Computed values

| Compound | Space group | Case | Functional | Remark | Result | lab value |
|---|---|---|---|---|---|---|
| ordered Mg₀.₂₅Cd₀.₇₅Se₀.₂₅S₀.₂₅Te₀.₅ | Cm, #8 | - | DFT (r2SCAN) | - | electron effective mass m* 0.13 m₀ | - |
| ilmenite-type zinc metastannate | - | As_Zn defect, sublattice concentration 1/8 | r2SCAN+rVV10 | - | energy of substitution 3.97 eV | - |
| VNiGa | P6₃/mmc, #194 | Ga_Ni[0] defect, 36-atom cell, chemical potentials of the pure elements | MACE-MPA-0 (machine-learned potential) | - | defect formation enthalpy ΔH_f 0.67 eV | - |
| TaCo₈ | I4/mmm, #139 | (110) surface plane, 10.6 Å slab | DFT (r2SCAN) | - | mean distance to the closest neighbouring atom 2.446 angstrom; distance between the top and bottom atomic planes of the slab 9.302 angstrom; closest atom–atom distance 2.397 angstrom | - |
| CaMnCl₆ | C2, #5 | - | r2SCAN+rVV10 | - | a-axis length 6.464 angstrom; cell parameter along the b axis 11.24 angstrom; lattice parameter c 6.066 angstrom | - |
| ordered Ca₂NCl₀.₅I₀.₅ | R-3m, #166 | (11-20) surface plane, 3.7 Å slab | SOGGA | doubtful: it includes the strain energy of another functional's geometry | surface energy γ 0.57 J/m² | - |
| ordered Cs₀.₂₅Rb₀.₇₅Au | R-3m, #166 | (10-10) surface plane, 8.3 Å slab | hybrid DFT (HSE06) | - | calculated E_g^dir 1.794 eV | - |
| CoGaGe | - | (110) film, about 10 Å thick (on the ordered crystal's own axes) | DFT-LDA | - | workfunction 4.93 eV | - |
| TaIr₂Cu | P4/mmm, #123 | Hf_Ta defect, sublattice concentration 1/8 | DFT-LDA | - | electronic density of states near the Fermi level (within about 0.4 eV) 0.272 states/eV per atom | - |
| SrZnF₅ | C2/c, #15 | K_Sr defect, sublattice concentration 1/4 | rev-vdW-DF2 | doubtful: the average over energy may be far from the value at the Fermi level itself, and can even change the other way | electronic density of states near the Fermi level (within about 0.4 eV) 0.837 states/eV per atom | - |
| ordered Hg₀.₂Zn₀.₈S₀.₆Te₀.₄ | Cm, #8 | - | Stillinger-Weber (force field) | without LO-TO splitting | highest-frequency Γ mode without LO–TO splitting 446 cm-1 | - |
| ordered InP₀.₅Sb₀.₅ | P-1, #2 | Ge_P defect (6-fold site), sublattice concentration 1/9 | DFT (PBEsol) | - | a-axis length 3.995 angstrom; cell parameter along the b axis 7.745 angstrom; lattice parameter c 10.45 angstrom; mean dopant-site bond length (CN = 6) 2.802 angstrom; ΔV_atom/V_atom 1.012 % | - |
| TiMoFe | Imma, #74 | - | DFT (r2SCAN) | - | a-axis length 5.038 angstrom; cell parameter along the b axis 5.115 angstrom; lattice parameter c 6.701 angstrom; mass density 7.680 g/cm3; mean distance to the closest neighbouring atom 2.566 angstrom; average distance between Mo and its 6 nearest neighbours 2.476 angstrom | - |
| La₅PtZn₄ | P4/mmm, #123 | (110) surface plane, 10.4 Å slab | PET-OMAD-S (machine-learned potential) | doubtful: the cells may differ in a second way, such as a distortion that only some of them made, so their differences needn't come from the stated change | surface energy γ 0.70 J/m² | - |
| Sr₂AuIn₆ | P-3m1, #164 | Sn_In defect, sublattice concentration 1/36 | DFT (r2SCAN) | - | electronic density of states near the Fermi level (within about 0.4 eV) 0.468 states/eV per atom | - |
| V8Au | I4/mmm | (110) surface, 18.8 Å film | DFT (PBEsol) | - | electronic density of states near the Fermi level (within about 0.2 eV) 1.227 states/eV per atom | - |
| ordered Hf₂Sn₀.₅Ge₀.₅ | P4/mcc, #124 | - | DFT-LDA | - | electronic density of states near the Fermi level (within about 0.4 eV) 0.517 states/eV per atom | - |
| LiCaGaN₂ | P2₁/c, #14 | (010) surface plane, 3.4 Å slab | DFT (PBEsol) | - | IP 4.07 eV | - |
| Au₈Ga₂Sb | C2/m, #12 | (110) surface plane, 11.2 Å slab | DFT (r2SCAN) | doubtful: it includes the strain energy of another functional's geometry | surface energy γ 0.44 J/m² | - |
| KMg₂Zn₂Bi₃ | R-3m, #166 | - | PET-OMat-S (machine-learned potential) | - | VRH shear modulus G 12.34 GPa; Young's modulus E in the Hill approximation 31.41 GPa; C11 52.91 GPa; C12 16.55 GPa; C13 11.37 GPa; C33 31.08 GPa | - |
| M-type yttrium tantalate | - | Cr_Y defect, sublattice concentration 1/4 | DFT (r2SCAN) | - | calculated width of the largest electronic gap close to E_F 2.454 eV; calculated HOMO-LUMO energy gap ΔE_HL 2.454 eV | undoped YTaO4 (C2/c): band gap 5.0 eV (transmittance) |
| Ag₇Cu₂ | C2/m, #12 | V_Ag[0] defect (site 3 of 4), supercell size: 36 atoms, chemical potential limit: Cu-rich | hybrid DFT (HSE06) | doubtful: it includes the strain energy of another functional's geometry | defect formation enthalpy ΔH_f 0.89 eV | - |
| Sc₃Rh₂Al | P4/mmm, #123 | (110) surface plane, 4.6 Å slab | DFT (r2SCAN) | - | surface energy γ 1.50 J/m² | - |
| Sr₅Sb₄O₁₅ | P-3m1, #164 | - | hybrid DFT (HSE06) | - | mass density 6.052 g/cm3; mean distance to the closest neighbouring atom 2.057 angstrom; a-axis length 5.657 angstrom; lattice parameter c 11.54 angstrom; average distance between Sb and its 3 nearest neighbours 1.918 angstrom | - |
| La₂FeSnO₆ | R-3, #148 | Y_La defect, sublattice concentration 1/6 | r2SCAN+rVV10 | not the ground state; doubtful: it includes the strain energy of another functional's geometry | energy of substitution 0.29 eV | - |
| Rb₂CuBr₃ | Pnma, #62 | S_Br defect (site 1 of 3), sublattice concentration 1/24 | hybrid DFT (HSE06) | doubtful: it includes the strain energy of another functional's geometry | energy of substitution 2.22 eV | - |
| Y₄Al₅Zn | Amm2, #38 | - | PET-MAD-S 1.6 (machine-learned potential) | - | formation energy -0.50 eV/atom | - |
| Mn5Si3-type Y₅Si₃ | - | - | WC | - | electronic density of states near the Fermi level (within about 0.4 eV) 0.677 states/eV per atom | - |
| Na₃H₂I | - | (100) film, ~9 Å thick, indexed on the ordered crystal's axes | PBEsol+D3(BJ) | - | IP 4.78 eV | - |
| FrLi₂As | Pmmn, #59 | (010) surface plane, 17.6 Å slab | DFT (PBEsol) | - | surface energy γ 0.35 J/m² | - |
| ordered CuAlSTe₀.₅Se₀.₅ | Pm, #6 | - | PET-MAD-S 1.6 (machine-learned potential) | - | V/N 21.2 Å^3/atom | - |
| Zr2FePt9 | P4/mmm | - | DFT (r2SCAN) | not the ground state | electronic density of states near the Fermi level (within about 0.4 eV) 0.480 states/eV per atom; spin polarization ratio near the Fermi energy -25.38 %; largest atomic spin magnetic moment 3.706 μ_B | - |